DFT (PBE) gives Zn3SSeTe (P3m1) ((0001) biaxial strain, ε = -1.5%) a length of lattice vector a of 4.036 Å, a lattice constant c of 10.13 Å, a crystallographic density D_x of 5.054 g/cm^3, a mean nearest-neighbour distance of 2.442 Å, a shortest bond length from Zn to its first coordination sphere of 2.342 Å and a largest Zn–ligand distance in the first coordination shell of 2.656 Å.

PBE+D3(BJ) gives WCrAs2Cl2 (P-6m2) a cell volume per atom of 17.1 Å^3/atom.

Measurements on Cu2O (Pn-3m) find a volume of 12.96 Å³/atom (diffraction). r2SCAN meta-GGA gives Cu2O (Pn-3m) a cell volume per atom of 12.9 Å^3/atom.

DFT (PBEsol) predicts that Y3TiO6 (P-62m) (-1% biaxial strain in the (0001) plane) has a net magnetic moment μ of 0.08 μB per atom.

GFN1-xTB (tight binding) predicts that wurtzite AlAs (under biaxial strain of -3% in the (10-10) plane, other dimensions fixed) has a strain energy per atom of 20.10 meV/atom and an average in-plane stress (tensile positive) of -5.054 GPa.

DFT (PBE) predicts that Sc2BiAlO6 (R3) (shear strain of +6.75% between the [11-20] and [0001] directions) has a theoretical bandgap energy of 2.55 eV.

DFT (PBEsol) gives ScInAl2N4 (P3m1) (-3% biaxial strain in the (10-10) plane) a static relative permittivity of 11.2.

DFT (PBE) gives PtPd2NiGe4 (Pm) (-3% biaxial strain in the (001) plane) a largest Pd–ligand distance in the first coordination shell of 3.043 Å and a strain along the (001) plane normal of 3.695 %.

DFT (PBEsol) predicts that Zn2Sn2C3 (R3m) has a heat of formation of 0.88 eV/atom.

r2SCAN meta-GGA gives GeSc2SeTe3 (Imm2) (at 1.5 gigapascals) a cell volume per atom of 27.2 Å^3/atom.

PW91 gives SrCaFeNbO6 (F-43m) a net magnetic moment μ of 0.10 μB per atom.

SCAN gives InGaTe2 (I4cm) a near-Fermi-level density of states (DOS, window half-width ≈ 0.2 eV) of 0.060 states/eV per atom.